Q: What does HSE06 give for ZnMoO4 in P-1?
A: The atomic volume is 14.6 Å³/atom.
Experimentally, it has a volume of 14.27 Å³/atom (diffraction).

Task: estimate the revPBE+D3 result for barium bismuth indium sulfide (Ba2BiInS5) in Cmc2_1.
Answer: formation enthalpy -1.38 eV atom⁻¹

Q: What does RPA give for argutite (GeO2) (geometry optimized with r2SCAN) (remark: Reuss's bound; only a stand-in for this quantity)?
A: The bulk modulus B is 249 GPa.
Experiment gives it a bulk modulus of 250 GPa (rutile type).

Task: estimate the PBE result for zinc-blende AlAs in F-43m.
Answer: calculated minimum vertical gap between the valence and conduction bands 1.77 eV
In experiments on it, the smallest direct gap is 3.1 eV (zincblende, low temperature).

Q: What does optB88-vdW give for olivine-type LiNiO4P (remark: in its own antiferromagnetic order)?
A: The net magnetic moment μ is 0.00 μ_B/atom.

Q: What does optB86b-vdW give for Cs in Fm-3m?
A: The lattice parameter a is 7.506 Å.

Q: What does RPBE give for alpha-BLi3O3?
A: The lattice parameter a is 3.375 Å, the unit-cell edge length b is 9.315 Å, the cell parameter along the c axis is 8.500 Å and the unit cell parameter beta is 101.88 deg.

Task: estimate the G₀W₀@r²SCAN, plus r²SCAN's shift by spin-orbit coupling result for K2ZnSn2Se6 in P4/ncc (on the r2SCAN+rVV10 structure).
Answer: calculated minimum vertical gap between the valence and conduction bands 3.02 eV

Q: What does PBEsol give for barium samarium indium telluride (Ba2SmInTe5) in Cmc2_1?
A: The formation enthalpy is -1.30 eV atom⁻¹.

Task: estimate the B3LYP result for Cr3Si-type AlNb3.
Answer: net magnetic moment μ 0.00 μ_B/atom

Task: estimate the rVV10 result for full-Heusler MnRu2Si.
Answer: formation enthalpy -0.39 eV atom⁻¹

Task: estimate the rVV10 result for KAg2SbS3 in P-1.
Answer: lattice parameter a 6.832 Å, unit-cell edge length b 9.480 Å, cell parameter along the c axis 10.934 Å, angle between the b and c axes 90.46 deg, unit cell parameter beta 93.38 deg and lattice angle γ 90.64 deg

Q: What does PBE give for alpha-AgGaO2 in R-3m?
A: The C33 is 382 GPa, the C44 is 17.3 GPa and the C66 is 69.1 GPa.

Q: What does r²SCAN0 give for Pd2In3 intermetallic in P-3m1?
A: The lattice parameter a is 4.537 Å and the cell parameter along the c axis is 5.510 Å.
In experiments on it, a = 4.52, c = 5.49 Å (D5_13).

Q: What does rev-vdW-DF2 give for B11Li6O22Rb5 in C2?
A: The atomic volume is 12.4 Å³/atom.
When B11Li6O22Rb5 (C2) is measured, the volume is 12.34 Å³/atom (153 K, diffraction).

Q: What does revTPSS give for Ba3ClO10P3 in Pca2_1?
A: The atomic volume is 16.8 Å³/atom.
As measured, it has a volume of 16.64 Å³/atom (293 K, diffraction).

Task: estimate the evGW0 result for SSeZr in P3m1 (r2SCAN+rVV10 optimized structure).
Answer: calculated minimum vertical gap between the valence and conduction bands 2.39 eV

Task: estimate the AFQMC, under hydrostatic pressure result for åkermanite (Ca2MgO7Si2) (geometry optimized with r2SCAN) (remark: in a supercell of 24 atoms, carried to the infinite crystal by the RPA).
Answer: bulk modulus B 92 GPa
Experimentally, Ca2MgO7Si2 (P-421m) has a bulk modulus of 99 GPa (powder, synchrotron X-ray diffraction below about 1.7 GPa).

Q: What does G₀W₀@r²SCAN, plus r²SCAN's shift by spin-orbit coupling give for delafossite AgInO2 (geometry optimized with r2SCAN)?
A: The calculated minimum vertical gap between the valence and conduction bands is 2.70 eV.
As measured, it has a smallest direct gap of 3.0 eV (3-layer polytype, powder, diffuse reflectance).

Task: estimate the rev-vdW-DF2 result for potassium sodium tin selenide (K3NaSn3Se8) in P4/nbm.
Answer: atomic volume 30.3 Å³/atom

Q: What does revPBE+D3 give for fluorite CdF2 in Fm-3m?
A: The polycrystalline shear modulus G is 27.2 GPa, the Young's modulus (isotropic average) is 74.2 GPa, the isotropic transverse contraction ratio is 0.366, the C11 is 162 GPa, the C12 is 57.3 GPa and the C13 is 57.3 GPa.
When it is measured, the shear modulus is 33 GPa, the Poisson's ratio is 0.358 (fluorite, 295 K, Hill average of single-crystal constants, ultrasonic pulse), the C11 is 186 GPa (fluorite, single crystal, 300 K, ultrasonic) and the C12 is 66.2 GPa (fluorite, single crystal, 295 K).

Task: estimate the vdW-DF3-opt2 result for ytterbium phosphide (YbP) in Fm-3m.
Answer: lattice parameter a 5.567 Å
In the lab, YbP (Fm-3m) shows a = 5.554 Å (NaCl type).

Q: What does r2SCAN give for cubic GeMg2?
A: The ε(0) is 19.1.
Measurements on it find a static permittivity of 21.7.

Q: What does rVV10, Reuss's bound, as under hydrostatic pressure give for Na2Mg(CO3)2 in R-3?
A: The bulk modulus B is 72 GPa.
When it is measured, the bulk modulus is 71.1 GPa (single crystal, synchrotron single-crystal XRD in a diamond-anvil cell to 13.7 GPa).